First-principles data

According to DFT (PBEsol), cubic perovskite CsHgF3 (ε_biax = +2.4% in the (001) plane) has a volume per atom of 19.8 Å^3/atom. As measured, unstrained CsHgF3 (Pm-3m) has a volume of 19.09 Å³/atom (diffraction).

According to DFT (PBE), monoclinic NaCuH2S2 in C2 has a formation energy of -0.38 eV/atom.

At the DFT (PBEsol) level, tetragonal TiCuNiAl in P4mm (remark: without LO-TO splitting) shows a highest Γ-point phonon frequency of 306 1/cm.

At the DFT (PBE) level, K4ZnSbAs in R3m shows a formation energy of -0.45 eV/atom.